First-principles data

Calculations on LiRuO3 (P21/m) with SevenNet-0 (machine-learned potential) (remark: without LO-TO splitting) yield a highest Γ-point phonon frequency of 743 cm-1.
With SOGGA, we obtain for CdZrO3 (cadmium zirconate) (No. 62) (remark: without LO-TO splitting) a highest Γ-point phonon frequency of 746 cm-1.
Calculations on cubic perovskite barium metasilicate with GAM (remark: without LO-TO splitting) yield a highest Γ-point phonon frequency of 470 cm-1.
Calculations on BePb3Te3S (No. 160) with PET-OMAD-S (machine-learned potential) (remark: without LO-TO splitting) yield a highest Γ-point phonon frequency of 569 cm-1.
Calculations on Mn14CrCo (No. 123) with MACE-MPA-0 (machine-learned potential) (remark: without LO-TO splitting) yield a highest Γ-point phonon frequency of 189 cm-1.
With SG4, we obtain for PbHg2ZnTe4 (No. 82) (remark: without LO-TO splitting) a highest Γ-point phonon frequency of 164 cm-1.
With PET-OMat-S (machine-learned potential), we obtain for Mg5ZnS2Te4 (No. 8) (remark: without LO-TO splitting) a highest Γ-point phonon frequency of 307 cm-1.
Calculations on Ti8CuPdZn2 (I4/mmm) with PET-OMAD-S (machine-learned potential) (remark: without LO-TO splitting) yield a highest Γ-point phonon frequency of 288 cm-1.
With PBEsol, we obtain for YSn3N4 (No. 194) (remark: without LO-TO splitting) a highest Γ-point phonon frequency of 590 cm-1.
Calculations on LaRuFeSi2 (No. 119) with PET-OMat-S (machine-learned potential) (remark: without LO-TO splitting) yield a highest Γ-point phonon frequency of 421 cm-1.
Calculations on CuBiO2 (No. 11) ((001) biaxial strain, ε_∥ = -2.25%, ε_⊥ = 0) with PBEsol (remark: without LO-TO splitting) yield a highest Γ-point phonon frequency of 661 cm-1.
Calculations on ZnCdVN3 (No. 8) with SevenNet-0+D3(BJ) (machine-learned potential) (remark: without LO-TO splitting) yield a highest Γ-point phonon frequency of 768 cm-1.
With SevenNet-0 (machine-learned potential), we obtain for LiTaTe2 (No. 194) (remark: without LO-TO splitting) a highest Γ-point phonon frequency of 226 cm-1.
Calculations on Ta4SnC2As (No. 187) with PBEsol (remark: without LO-TO splitting) yield a highest Γ-point phonon frequency of 661 cm-1.
Calculations on Mg6STe5 (No. 156) with PBEsol (remark: without LO-TO splitting) yield a highest Γ-point phonon frequency of 370 cm-1.
Calculations on VGeO4 (I-4) with MACE-MPA-0 (machine-learned potential) (remark: doubtful: it relaxed to a cell whose proportions differ from the given one's by over 8%; without LO-TO splitting) yield a highest Γ-point phonon frequency of 851 cm-1.
Calculations on CoRh4 (No. 87) with PBEsol (remark: without LO-TO splitting) yield a highest Γ-point phonon frequency of 237 cm-1.
Calculations on TaTiP (No. 62) with PET-OMat-S (machine-learned potential) (remark: without LO-TO splitting) yield a highest Γ-point phonon frequency of 452 cm-1.
With MACE-MPA-0 (machine-learned potential), we obtain for CaBi2O6 (No. 162) (remark: without LO-TO splitting) a highest Γ-point phonon frequency of 567 cm-1.
With r²SCAN, we obtain for Li2PbGeSe4 (No. 121) (remark: without LO-TO splitting) a highest Γ-point phonon frequency of 352 cm-1.
With HSE06, we obtain for CaIr2In7 (No. 139) (remark: without LO-TO splitting) a highest Γ-point phonon frequency of 212 cm-1.
With HSE06, we obtain for RuNi3Al4 (P4/mmm) (remark: without LO-TO splitting) a highest Γ-point phonon frequency of 430 cm-1.
With PET-OMat-S (machine-learned potential), we obtain for Ir2Co2RhAl5 (C2/m) (remark: without LO-TO splitting) a highest Γ-point phonon frequency of 369 cm-1.
With PBEsol, we obtain for Ca2MgRh2 (Immm) (remark: without LO-TO splitting) a highest Γ-point phonon frequency of 309 cm-1.
With PET-OMat-S (machine-learned potential), we obtain for BaLaAlO4 (No. 107) (remark: without LO-TO splitting) a highest Γ-point phonon frequency of 560 cm-1.
Calculations on wurtzite cadmium oxide (No. 186) (+2% [11-20] uniaxial strain, lateral dimensions fixed) with AM05 (remark: without LO-TO splitting) yield a highest Γ-point phonon frequency of 420 cm-1. As measured, unstrained CdO (rocksalt, Fm-3m) has a highest zone-centre phonon of 262 cm⁻¹ (infrared measurements).
Calculations on Nb7Pt (No. 166) with PBEsol (remark: without LO-TO splitting) yield a highest Γ-point phonon frequency of 249 cm-1.
With HSE06, we obtain for Ba2Ga3Al4Ge (No. 115) (remark: without LO-TO splitting) a highest Γ-point phonon frequency of 301 cm-1.
With EAM (force field), we obtain for Ti3Ag (No. 221) (remark: without LO-TO splitting) a highest Γ-point phonon frequency of 261 cm-1.
With MACE-MPA-0 (machine-learned potential), we obtain for Ca2RuSbO6 (No. 12) (remark: without LO-TO splitting) a highest Γ-point phonon frequency of 546 cm-1.
Calculations on SrCa2Ga4O9 (No. 155) with MACE-MPA-0+D3(BJ) (machine-learned potential) (remark: without LO-TO splitting) yield a highest Γ-point phonon frequency of 722 cm-1.
Calculations on Mg3YLu2Pd2Au (No. 38) with PET-OMat-S (machine-learned potential) (remark: without LO-TO splitting) yield a highest Γ-point phonon frequency of 270 cm-1.